DFT results

We ran r2SCAN meta-GGA on Si3C2Ge (space group P3m1) (at 6 GPa) and found that its electronic DOS in a window of about ±0.4 eV centered on the Fermi energy is 0.168 states/eV per atom. When tetragonal LaYScAlO₆ (space group #82) is calculated with DFT (PBEsol), the enthalpy of formation is -3.49 eV/atom. We ran r2SCAN meta-GGA on cubic Be₄Te₃Se (space group #215) and found that its V/N is 21.3 Å3/atom. When a sheet of LuNaAsCl is calculated with PBE0@PBE, the computed min. direct gap is 2.038 eV. We ran DFT (PBEsol) on trigonal MgZnO₂ (space group #156) (biaxially strained by +1.5% in the (0001) plane) and found that its lowest zone-centre optic mode frequency (negative when imaginary) is 134.7 cm⁻¹, its one-third of the trace of the high-frequency dielectric tensor is 3.848 and its long-wavelength index of refraction (isotropic average) is 1.962. When monoclinic CdAl₂Se₂Te₂ (space group #5) is calculated with LAK (remark: doubtful: it includes the strain energy of another functional's geometry), the enthalpy of formation is -0.72 eV/atom. We ran DFT (PBE) on YTlO3 (space group R32) (on the lattice of YInO3) and found that its lowest zone-centre optic mode frequency (negative when imaginary) is 104.4 cm⁻¹. We ran PET-MAD-S 1.6 (machine-learned potential) on rhombohedral LiAc₄HgGe₂ (space group #166) and found that its bulk modulus K is 44 GPa. When tetragonal Al₄P₃As (space group #121) (biaxially strained by -1% in the (001) plane) is calculated with MACE-MPA-0 (machine-learned potential), the energy relative to the unstrained structure is 1.556 meV/atom and the ⟨σ_∥⟩ (tension positive) is -1.176 GPa. When W4GaAlC2 (space group P-6m2) is calculated with DFT-LDA, the electronic DOS in a window of about ±0.2 eV centered on the Fermi energy is 0.555 states/eV per atom. We ran PET-OMat-S (machine-learned potential) on trigonal InBNP (space group #156) (pressurized to 8 GPa) and found that its V/N is 13.3 Å3/atom. When rock-salt LiF (pressurized to 5 GPa) is calculated with r2SCAN meta-GGA (remark: doubtful), the reciprocal of the direction-averaged inverse hole effective mass is 2.311 m0. We ran MACE-MPA-0 (machine-learned potential) on trigonal Sr₃SiS (space group #156) and found that its enthalpy of formation is -0.76 eV/atom. We ran rev-vdW-DF2 on hexagonal GeSb₄Te₇ (biaxially strained by -1.2% in the (0001) plane) and found that its energy relative to the unstrained structure is 2.134 meV/atom and its ⟨σ_∥⟩ (tension positive) is -0.893 GPa. When MgCdS2 (space group R-3m) is calculated with DFT (PBE), the static dielectric constant κ is 25.1. When monoclinic Ga₂AlAs₃ (space group #8) is calculated with DFT (PBE), the reciprocal of the direction-averaged inverse hole effective mass is 0.097 m0 and the energy relative to the Imm2 ordering is -0.233 meV/atom. We ran CHGNet 0.3.0 (machine-learned potential) on orthorhombic ScTaO₄ (space group #36) (remark: without LO-TO splitting) and found that its highest Γ-point phonon frequency is 956 cm⁻¹. We ran DFT (PBEsol) on tetragonal NbMoO₅ (space group #107) and found that its cell length a is 5.218 Å, its cell length c is 9.307 Å, its density ρ is 3.523 g/cc and its avg. NN distance r_NN is 1.865 Å. Experiment gives Cu3Sn (ε) a formation enthalpy of -30 kJ/mol, or -0.0777 eV/atom. We ran PET-OMat-S (machine-learned potential) on Cu3Sn (space group P63/mmc) and found that its enthalpy of formation is -0.01 eV/atom. When tetragonal In₂PAs (space group #115) is calculated with r2SCAN meta-GGA, the V/N is 27.0 Å3/atom. When cubic TiTa₂ (space group #227) (lattice fixed to that of HfTa₂) is calculated with DFT (PBEsol) (remark: doubtful), the lowest zone-centre optic mode frequency (negative when imaginary) is 41.14 cm⁻¹. When trigonal Cd₄SSe₂Te (space group #156) (biaxially strained by +0.75% in the (0001) plane) is calculated with r2SCAN meta-GGA, the perpendicular strain ε_⊥ along the (0001) normal is -0.662 %. When AgAu3O2 (space group R-3m) is calculated with r²SCAN+rVV10, the enthalpy of formation is -0.04 eV/atom. When monoclinic ZnNiO₂ (space group #12) is calculated with DFT (PBEsol) (remark: not the ground state), the density ρ is 6.942 g/cc, the avg. NN distance r_NN is 2.095 Å, the cell length a is 5.162 Å, the b-axis length is 2.986 Å, the cell length c is 5.142 Å and the interaxial angle β in the conventional cell is 109.6 degrees. In the lab, unstrained SiO2 (amorphous, fused silica) shows a band gap of 9.0 eV (298 K). When SiO2 (space group Ima2) (+0.5% biaxial strain in the (001) plane) is calculated with DFT (PBEsol), the computed band gap is 5.66 eV. When orthorhombic RuCuAl₂ (space group #67) (-2.4% strain applied along the [100] axis) is calculated with r2SCAN meta-GGA, the computed band gap is 0.00 eV. When hexagonal LaPd₅ (space group #191) ((0001) in-plane biaxial strain of +3%, no out-of-plane cell relaxation) is calculated with PET-MAD-S 1.6 (machine-learned potential), the energy relative to the unstrained structure is 29.44 meV/atom and the ⟨σ_∥⟩ (tension positive) is 8.003 GPa. We ran PET-OMat-S (machine-learned potential) on RbAuSe (space group Cmcm) (+2.4% biaxial strain in the (100) plane) (remark: doubtful: it relaxed to a cell whose proportions differ from the given one's by over 8%) and found that its energy relative to the unstrained structure is 3.008 meV/atom and its ⟨σ_∥⟩ (tension positive) is 0.502 GPa. We ran PBE+D3(BJ) on rhombohedral Sb₂S₃ (space group #166) (biaxially strained by +1.2% in the (0001) plane) and found that its perpendicular strain ε_⊥ along the (0001) normal is -1.232 %. We ran DFT (PBE) on hexagonal Ir₁₁Ni (space group #187) and found that its electronic DOS in a window of about ±0.4 eV centered on the Fermi energy is 1.312 states/eV per atom. In experiments on Be5Au (F-43m), the volume is 9.44 Å³/atom (diffraction). When C15b Be₅Au is calculated with BLYP, the V/N is 9.4 Å3/atom. When rhombohedral Sb₃AsSe₃ (space group #160) is calculated with PBE+D3(BJ), the reciprocal of the direction-averaged inverse hole effective mass is 0.742 m0.